Calculated properties

Crystal, Space group, Case, Theory, Remark, Result, measured
rock-salt CaO, -, uniaxial [110] strain of +1.5%, DD-RSH-CAM, -, calculated band gap 6.92 eV, "unstrained CaO (Fm-3m): band gap = 6.9 eV (direct, from optical data)"
In3Al2P3Sb2, R3m, -, HISS, -, calculated minimum direct band gap 0.558 eV; hole eff. mass (directional harmonic avg.) 0.210 m₀, -
In3AlPAs3, R3m, +3% uniaxial strain along [1-100], MACE-MPA-0 (machine-learned potential), -, lowest q = 0 optical phonon frequency ν_opt (minus sign if imaginary) 37.00 cm-1, -
Mg2CdSc6Zn3, Cmmm, -, GGA-PBEsol, -, formation enthalpy -0.26 eV atom⁻¹, -
CsZn2BO3Cl2, R32, (0001) in-plane biaxial strain of -1%, GGA-PBEsol, -, elastic strain energy 1.386 meV per atom; average in-plane stress (tensile positive) -0.977 GPa, -
LiIBr2, P6_3/mmc, uniaxial [1-100] strain of -2%, HSE, -, calculated band gap 1.67 eV, -
Nb3Pd, Pm-3n, -, r²SCAN, -, crystallographic density D_x 9.244 g/cm^3; average nearest-neighbor distance ⟨d_NN⟩ 2.662 Å; lattice parameter along the a axis 5.172 Å; average nearest-neighbor distance around Pd (CN = 12) 2.891 Å, -
Sr2AuO4, I4/mmm, at the lattice parameters of Sr2CuO4, MACE-MPA-0 (machine-learned potential), -, lowest q = 0 optical phonon frequency ν_opt (minus sign if imaginary) 32.44 cm-1, -
MgHgS2, R3m, -, GLLB-SC, -, electron effective mass m* 0.16 m₀, -
B1 PbSe, -, -, GGA-PBEsol, -, average volume per atom 28.4 A^3/atom, "volume = 28.45 Å³/atom (120 K, diffraction)"
LaWN3, P2_1/m, -, WC, doubtful: it includes the strain energy of another functional's geometry, formation enthalpy -1.29 eV atom⁻¹, -
KNa2Au3SbP, R3m, -, HSE, -, crystallographic density D_x 6.739 g/cm^3; average nearest-neighbor distance ⟨d_NN⟩ 2.757 Å; lattice parameter along the a axis 5.946 Å; length of lattice vector c 20.01 Å; average nearest-neighbor distance at the 3-coordinate P site 2.400 Å, -
CuBSSe, Cc, -, r²SCAN, -, average volume per atom 15.4 A^3/atom, -
Mg2Zn2S3Te, Amm2, -, HSE, -, lowest q = 0 optical phonon frequency ν_opt (minus sign if imaginary) 54.00 cm-1, -
InGa4Sb2P3, Cm, -, HSE, -, electron effective mass m* 0.09 m₀, -
rutile SnO2, P42/mnm, +3% shear strain between [001] and [110], SOGGA, -, elastic strain energy 3.051 meV per atom; shearing stress (τ) 2.680 GPa, -
SrCo2Al9, P6/mmm, -, GGA-PBEsol, -, elastic stiffness coefficient c33 161.2 GPa; elastic stiffness coefficient c44 74.03 GPa; Voigt-Reuss-Hill Poisson ratio ν_VRH 0.216; longitudinal acoustic velocity (polycrystalline average) 6.908 km s⁻¹; isotropic aggregate V_S 4.159 km s⁻¹; Debye temperature from elastic constants 530.1 K, "Debye temperature = 436 K (calorimetric, relaxation calorimetry)"
CaAuAg3, I4mm, -, GGA-PBEsol, without LO-TO splitting, top zone-centre optical mode 177 cm-1, -
CuAgHgSnSe2Te2, C2, -, GGA-PBEsol, -, average volume per atom 28.3 A^3/atom, -
Ba2N2F, C2/c, (001) in-plane biaxial strain of -2%, GGA-PBEsol, -, mean density of states in a window of roughly ±0.2 eV centred on E_F 0.348 states/eV per atom; average in-plane stress (tensile positive) -1.878 GPa, -
Ca2ZnPtN, P4/mmm, -, r²SCAN, -, in-plane ρλ product 15.73 10⁻¹⁶ Ω m²; ρ_0λ along c 13.49 10⁻¹⁶ Ω m²; Voigt-Reuss-Hill Poisson ratio ν_VRH 0.279; longitudinal acoustic velocity (polycrystalline average) 4.581 km s⁻¹; isotropic aggregate V_S 2.536 km s⁻¹; Debye temperature from elastic constants 320.4 K, -
YHBrI, P63mc, at 1 GPa, LDA, without LO-TO splitting, top zone-centre optical mode 1119 cm-1, -
CsRbCaI4, I4mm, -, rSCAN, -, formation enthalpy -1.89 eV atom⁻¹, -
Cr4PtGaS8, F-43m, -, HSE, "doubtful: the run may have ended in a false, metastable or unconverged electronic or spin state", calculated band gap 0.00 eV, -
LaY2Cu, P4mm, -, LDA, -, average volume per atom 25.8 A^3/atom, -
Na2Mg2AsSb, P4mm, -, B1WC, -, calculated band gap 1.55 eV, -
Mg2LaNbO6, I4/m, -, HSE, -, calculated band gap 2.75 eV, -
Hg4ZnS5, I-4m2, +1% uniaxial strain along [100], vdW-DF-cx, -, average volume per atom 24.1 A^3/atom, -
PbSc2S4, R-3m, -, rVV10, -, elastic stiffness coefficient c13 20.42 GPa; elastic stiffness coefficient c33 56.14 GPa; elastic stiffness coefficient c44 11.04 GPa; Voigt-Reuss-Hill Poisson ratio ν_VRH 0.296, -
Mg3HgSe2Te2, P3m1, -, PET-OMat-S (machine-learned potential), -, shear modulus (VRH average) 13.24 GPa; Young's modulus E in the Hill approximation 35.57 GPa; elastic stiffness coefficient c11 58.67 GPa; elastic stiffness coefficient c12 32.24 GPa; elastic stiffness coefficient c13 25.07 GPa; elastic stiffness coefficient c33 58.10 GPa, -
hcp Ag, P6_3/mmc, "(11-20) biaxial strain, ε_∥ = +2%, ε_⊥ = 0", HSE, without LO-TO splitting, top zone-centre optical mode 141 cm-1, -
AgSbSe, Pnma, -, GGA-PBEsol, -, average volume per atom 28.5 A^3/atom, -